{"compound": "CuCrF6", "space_group": "R-3", "method": "r²SCAN+U", "K/μ": 1.15, "longitudinal sound velocity vL [km/s]": 5.33, "vt [km/s]": 3.38, "Debye velocity [km/s]": 3.71, "Debye temp. [K]": 496, "amorphous limit of the lattice thermal conductivity [W/m-K]": 1.4}
{"compound": "tetragonal Ca2RhIr3Ga4", "space_group": "P-4m2, no. 115", "method": "r2SCAN meta-GGA", "remark": "metallic, and in good metals electrons carry most of the heat", "K/μ": 3.80, "longitudinal sound velocity vL [km/s]": 4.28, "vt [km/s]": 1.89, "Debye velocity [km/s]": 2.13, "Debye temp. [K]": 242, "amorphous limit of the lattice thermal conductivity [W/m-K]": 0.65}
{"compound": "suolunite (Ca2Si2O5(OH)2·H2O)", "space_group": "Fdd2, no. 43", "method": "r2SCAN meta-GGA", "K/μ": 1.48, "longitudinal sound velocity vL [km/s]": 6.75, "vt [km/s]": 4.02, "Debye velocity [km/s]": 4.45, "Debye temp. [K]": 610, "amorphous limit of the lattice thermal conductivity [W/m-K]": 1.7}
{"compound": "cubic HfPtAuZn", "space_group": "F-43m, no. 216", "method": "r2SCAN meta-GGA", "remark": "metallic, and in good metals electrons carry most of the heat", "K/μ": 10.8, "longitudinal sound velocity vL [km/s]": 3.51, "vt [km/s]": 1.01, "Debye velocity [km/s]": 1.15, "Debye temp. [K]": 133, "amorphous limit of the lattice thermal conductivity [W/m-K]": 0.47}
{"compound": "tetragonal MgZr4", "space_group": "I4/m, no. 87", "method": "r2SCAN meta-GGA", "remark": "metallic, and in good metals electrons carry most of the heat", "K/μ": 2.22, "longitudinal sound velocity vL [km/s]": 4.76, "vt [km/s]": 2.53, "Debye velocity [km/s]": 2.82, "Debye temp. [K]": 296, "amorphous limit of the lattice thermal conductivity [W/m-K]": 0.68}
{"compound": "tetragonal Sc3HfNi4", "space_group": "I4/mmm, no. 139", "method": "r2SCAN meta-GGA", "remark": "metallic, and in good metals electrons carry most of the heat", "K/μ": 2.45, "longitudinal sound velocity vL [km/s]": 5.18, "vt [km/s]": 2.66, "Debye velocity [km/s]": 2.98, "Debye temp. [K]": 354, "amorphous limit of the lattice thermal conductivity [W/m-K]": 0.93}
{"compound": "Na4Ga3Ge3O12I sodalite", "method": "r2SCAN meta-GGA", "K/μ": 2.84, "longitudinal sound velocity vL [km/s]": 4.92, "vt [km/s]": 2.41, "Debye velocity [km/s]": 2.70, "Debye temp. [K]": 311, "amorphous limit of the lattice thermal conductivity [W/m-K]": 0.81}
{"compound": "normal spinel ZnFe2O4", "measured": "longitudinal speed of sound = 6.918 km/s (single crystal, Hill average of ultrasonic elastic constants of Watanabe et al.), transverse speed of sound = 3.425 km/s (single crystal, Hill average of ultrasonic elastic constants of Watanabe et al.), mean speed of sound = 3.845 km/s (single crystal, Hill average of ultrasonic elastic constants of Watanabe et al.), Debye temperature = 565.6 K (from elastic constants, from ultrasonic elastic constants of Li et al.)", "method": "r²SCAN+U", "K/μ": 2.45, "longitudinal sound velocity vL [km/s]": 7.32, "vt [km/s]": 3.76, "Debye velocity [km/s]": 4.21, "Debye temp. [K]": 568, "amorphous limit of the lattice thermal conductivity [W/m-K]": 1.7}